First-principles data

Formula & Space group & Case & Method & Remark & Result & lab value \\
\hline
LiCd2AlSe4 & I-4 & - & PET-MAD-S 1.6 (machine-learned potential) & - & shear modulus (Hill average) 18.44 GPa; Young's modulus (Hill average) 48.49 GPa; elastic constant C11 59.12 GPa; elastic constant C12 37.36 GPa; elastic constant C13 35.49 GPa; elastic constant C33 58.27 GPa & - \\
Ti3HfC4 & Cmmm & - & MACE-MPA-0 (machine-learned potential) & - & volume 10.8 Å³ per atom & - \\
CaFeNiSi₂ & C2 & - & DFT-LDA & doubtful: it includes the strain energy of another functional's geometry & formation energy -0.67 eV per atom & - \\
alpha-NbO₂ & - & strained +2.4% in shear between [001] and [110] & MACE-MPA-0 (machine-learned potential) & - & lowest optical phonon at the zone centre (negative if imaginary) 67.87 cm⁻¹ & - \\
F₆InMnV & P312 & - & r2SCAN meta-GGA & - & volume 16.5 Å³ per atom & - \\
NbMoCu3Al3 & Pmm2 & -1.2% uniaxial strain along [001] & GGA-PBEsol & - & density of states within about 0.2 eV of the Fermi level 0.567 states/eV per atom & - \\
IrO₆RhSr & P3̄1c & - & TASK & - & density of states within about 0.4 eV of the Fermi level 0.516 states/eV per atom; spin polarisation near the Fermi level 26.28 %; largest spin moment on one atom 1.006 μB & - \\
IrRh2Pt12 & I4/m & - & vdW-DF3-opt2 & - & volume 15.0 Å³ per atom & - \\
Hg₂O₄S & P2/c & - & r²SCAN+D3(BJ) & - & lattice constant a 6.336 Å; lattice constant b 4.390 Å; lattice constant c 8.366 Å; density 7.103 g/cm³; mean distance to the nearest neighbour 1.688 Å; β of the conventional cell 92.41 ° & a = 6.28, b = 4.427, c = 8.367 Å (X-ray diffraction, on the paper's own axes) \\
O₄TiV & I4₁md & uniaxial strain ε = +1% along [100] & r2SCAN meta-GGA & doubtful: the reference from which the result counts may be unsound & mean transverse strain -0.173 % & - \\
Au₃Hf₈Ni & P4/mmm & - & TM & doubtful: it includes the strain energy of another functional's geometry & formation energy -0.38 eV per atom & - \\
Ga₂O₄Ta & Imma & - & CHGNet 0.3.0 (machine-learned potential) & doubtful: it relaxed to a cell whose proportions differ from the given one's by over 8% & lowest optical phonon at the zone centre (negative if imaginary) -216.2 cm⁻¹ & - \\
Mg₂OSc₆ & Fm3̄m & biaxial ε∥ = -3%, (110) plane & SCAN+rVV10 & - & density of states within about 0.2 eV of the Fermi level 0.941 states/eV per atom; energy relative to the unstrained cell 19.23 meV/atom; mean in-plane stress, positive in tension -4.812 GPa & - \\
SiSe2 & Pa-3 & - & HSE06+D3(BJ) & doubtful: it includes the strain energy of another functional's geometry & formation energy -0.06 eV per atom & SiSe2 (Ibam): formation enthalpy = -180 kJ/mol (298 K, thermochemical tables) \\
ordered LaGe₀.₂₅Si₀.₇₅ & Pmm2 & (001) biaxial strain, ε∥ = +1.5%, ε⊥ = 0 & HISS & - & calculated band gap 0.00 eV & - \\
CdGa₂ & I4/mmm & in the InGa₂ lattice & GGA-PBEsol & - & elastic constant C44 4.51 GPa & - \\
CInYb₃ & Pm3̄m & - & GGA-PBEsol & doubtful: two programs disagree under PBEsol & density of states within about 0.2 eV of the Fermi level 1.505 states/eV per atom & - \\
γ-Cl₂Pd & - & - & r²SCAN+rVV10 & - & shear modulus (Hill average) 13.51 GPa; Young's modulus (Hill average) 34.96 GPa; Poisson's ratio (Hill average) 0.294 & - \\
NbPdPtRh & P4mm & - & GGA-PBEsol & - & density of states within about 0.4 eV of the Fermi level 0.908 states/eV per atom & - \\
As₆BiRb₃Se₁₂ & P3̄ & - & r²SCAN+rVV10 & doubtful: it includes the strain energy of another functional's geometry & formation energy -0.50 eV per atom & - \\
AuCl₃ & P2₁/c & - & GW (G₀W₀@r²SCAN) & - & onset of strong absorption (10 per μm) 3.514 eV; reflectance at 589 nm 13.89 %; refractive index at 589 nm 2.188; extinction coefficient at 589 nm 0.000; refractive index at 193 nm 1.555; extinction coefficient at 193 nm 1.245 & - \\
MnSi & Pm3̄m & - & DFT-LDA & - & bulk modulus 260 GPa & MnSi (P213): bulk modulus = 167 GPa (X-ray diffraction in a diamond anvil cell) \\
B₂PSb & P3m1 & - & r2SCAN meta-GGA & - & calculated band gap 0.21 eV & - \\
NiRe2O8 & P-3 & spins up-up-down & DFT-LDA & - & net magnetic moment 0.06 μB per atom & - \\
HfTa & Pm-3m & -2.25% biaxial strain in the (001) plane, other dimensions held & GGA-PBEsol & - & density of states within about 0.2 eV of the Fermi level 1.709 states/eV per atom; mean Fermi velocity 4.623 10⁵ m/s; energy relative to the unstrained cell 18.93 meV/atom; mean in-plane stress, positive in tension -7.653 GPa & - \\
AlFe₂GaH₁₂K₂ & C2 & biaxial ε∥ = +1.5%, (001) plane & r2SCAN meta-GGA & - & mean electron effective mass 1.36 electron masses & - \\
Al₅Bi₃Ga₂N₄ & R3m & - & optB88-vdW & - & density of states within about 0.4 eV of the Fermi level 0.215 states/eV per atom & - \\
Ti2SSe3 & - & sheet & GGA-PBEsol & - & density of states within about 0.2 eV of the Fermi level 0.280 states/eV per atom & - \\
Hf₂S₆V & R3̄ & biaxial ε∥ = -3%, (0001) plane & PBEsol+SOC & - & density of states within about 0.2 eV of the Fermi level 0.453 states/eV per atom; largest spin moment on one atom 0.964 μB; largest orbital moment on one atom, in size 0.010 μB & - \\
InAl3As3P & Amm2 & +4.5% shear strain between [100] and [001] & WC & - & onset of strong absorption (10 per μm) 2.297 eV; reflectance at 589 nm 35.65 %; refractive index at 589 nm 3.938; extinction coefficient at 589 nm 0.309; refractive index at 193 nm 1.109; extinction coefficient at 193 nm 2.549 & - \\
CoNb₄NiW₂ & R3̄m & biaxial ε∥ = -1%, (0001) plane & GGA-PBEsol & - & volume 15.2 Å³ per atom & - \\
AsPb & P6₃/mmc & - & HSE06 hybrid DFT & - & density of states within about 0.2 eV of the Fermi level 0.323 states/eV per atom; mean Fermi velocity 8.854 10⁵ m/s & - \\